crystal & symmetry & system & theory & result & experimental value \\
\hline
AuCd$_{5}$Ga$_{4}$ & R-3m, #166 & - & DFT-PBEsol & min. optical phonon freq. at Γ (imag. as negative) 12.08 1/cm & - \\
TaNbPt8 & Cmmm & - & PET-OMAD-S (machine-learned potential) & volume 15 Å³/atom & - \\
In$_{3}$GaAl$_{3}$P$_{7}$ & R3m, #160 & -1% (0001) biaxial strain & DFT-r2SCAN & average electron effective mass 0.36 m0 & - \\
fluorite-type PtSn$_{2}$ & Fm-3m, #225 & applied [110]–[001] shear of +2.25% & AM05 & mean density of states in a window of roughly ±0.2 eV centred on E$_{F}$ 0.339 states/eV per atom; average Fermi velocity 8.790 10⁵ m/s; E$_{strain}$ 1.008 meV/atom; shear stress 0.659 GPa & - \\
MgCd$_{5}$S$_{4}$Te$_{2}$ & P3m1, #156 & - & DFT-r2SCAN & volume 28 Å³/atom & - \\
BaGa$_{2}$PbO$_{6}$ & R-3, #148 & - & N12 & average electron effective mass 0.43 m0 & - \\
TaPd & P4/nmm, #129 & - & DFT-r2SCAN & mean density of states in a window of roughly ±0.2 eV centred on E$_{F}$ 0.501 states/eV per atom; average Fermi velocity 4.790 10⁵ m/s & - \\
FeB & Cmcm, #63 & - & DFT-PBEsol & net spin moment 0.6 μ_B/atom & FeB (Pnma): saturation moment per atom = 0.549 μB (powder, magnetometry) \\
SrLaPt$_{2}$P$_{2}$ & P-3m1, #164 & +2% biaxial strain in (0001), no Poisson relaxation & MS-PBEl & calculated bandgap energy 0.0 eV & - \\
Cs$_{3}$KAg$_{2}$P$_{2}$ & Pm, #6 & - & DFT-PBEsol & hole effective mass (harmonic mean over directions) 1.621 m0; G$_{VRH}$ 8.06 GPa; Hill-averaged Young's modulus 21.39 GPa; polycrystalline Poisson's ratio ν (Hill average) 0.327; polycrystalline longitudinal sound velocity 2.596 km s⁻¹ & - \\
Ni2AgAl4 & R3m & - & DFT-r2SCAN & calculated bandgap energy 0.0 eV & - \\
CaZnCdWO$_{6}$ & R3, #146 & - & DFT (LDA) & formation enthalpy -2.3 eV atom⁻¹ & - \\
Sn$_{4}$GeTe$_{5}$ & I4, #79 & +3% (001) biaxial strain & DFT-r2SCAN & calculated bandgap energy 0.7 eV & - \\
TlInSe & C2/m, #12 & - & DFT-r2SCAN & formation enthalpy -0.4 eV atom⁻¹ & - \\
NbNi$_{5}$ & F-43m, #216 & pressurized to 3 GPa & SCAN & mean density of states in a window of roughly ±0.2 eV centred on E$_{F}$ 0.695 states/eV per atom & - \\
Au$_{3}$Ag$_{4}$Cu$_{2}$Sb$_{3}$ & P3m1, #156 & - & DFT-HSE06 & calculated bandgap energy 0.0 eV & - \\